First-principles data

According to r2SCAN, a Mo substitutional on W in WMn2Si [No. 225] (1 out of 8) has a substitution energy of 0.03 eV. At the HSEsol level, a Hf substitutional on Y in yttrium vanadate [No. 63] (1 out of 6) shows a calculated widest gap near the Fermi level of 4.048 eV, a calculated gap between filled and empty levels of 0.166 eV, a net spin moment of the cell of 1 μB and a largest spin moment on one atom of 0.376 μB. Experimentally, undoped YVO4 (I41/amd) has a band gap of 3.78 eV (optical absorption).